Simulation summary

| compound | space group | case | method | remark | result | observed |
|---|---|---|---|---|---|---|
| Co2Pd6Ni | Fmmm | - | GAM | - | magnetic moment 0.78 μB/atom | - |
| ScGe3 | P63/mmc | - | PET-OMat-S (machine-learned potential) | - | lowest Γ-point phonon frequency excluding acoustic modes (imaginary reported as negative) 51.88 cm-1 | - |
| ordered SnS0.2Se1.8 | P3m1 | - | r²SCAN+D3(BJ) | - | m_e* 0.35 m_e | - |
| C6H8N2O2 | P21/c | at 2 GPa | MACE-MPA-0+D3(BJ) (machine-learned potential) | doubtful: it relaxed to a cell whose proportions differ from the given one's by over 8% | average volume per atom 8.6 Å^3/atom | C6H8N2O2 (P21/c) at ambient pressure: volume 9.13 Å³/atom (100 K, diffraction) |
| Na2AlNiO4 | P2/m | at p = 6 GPa | GGA-PBEsol | not the ground state | magnetic moment 0.00 μB/atom | - |
| ZrSeHBr | R3m | - | rev-vdW-DF2 | - | calculated smallest direct gap 1.953 eV | - |
| hafnium trisulfide | Cmcm | - | rev-vdW-DF2 | - | m_e* 0.61 m_e | - |
| BaSr2MgSb2O | I4mm | - | GGA-PBEsol | - | calculated band-gap energy 0.94 eV | - |